First-principles data

Crystal & Symmetry & Case & observed & Functional & Remark & Computed band gap [eV] \\
\hline
wolframite-type gallium orthotantalate(010) slab & - & 5.6 Å film & bulk GaTaO4 (P2/c): band gap 4.61 eV (powder, diffuse reflectance) & HISS+SOC & doubtful: the cells may differ in a second way, such as a distortion that only some of them made, so their differences needn't come from the stated change & 6.2 \\
MgAgCl$_{3}$(10$\bar{1}$0) slab & P$\bar{3}$1m & 22.7 Å film & - & DFT (PBEsol) & - & 3.0 \\
BiSBr & P21/m & sheet, 1 layer & bulk BiSBr (Pnma): band gap 1.95 eV (experimental value quoted from Springer Materials) & r2SCAN+D3(BJ) & - & 2.0 \\
MgRh$_{3}$In$_{2}$(10$\bar{1}$0) slab & P$\bar{3}$m1 & 15.5 Å film & - & DFT (PBEsol) & - & 0.0 \\
Tm & Fm-3m & - & Tm (P63/mmc): band gap 0 eV (a metal, no gap) & DFT (PBEsol) & - & 0.0 \\
HfZrAg(100) slab & I4mm & 8.0 Å film & - & HSE06 hybrid DFT & - & 0.0 \\
Mg4Pt5Al & P4/mmm & (110) surface, 8.3 Å film & - & r2SCAN+SOC & - & 0.0 \\
ZrCuSn & P63mc & (11-20) surface, 6.6 Å film & - & HSE06 hybrid DFT & - & 0.0 \\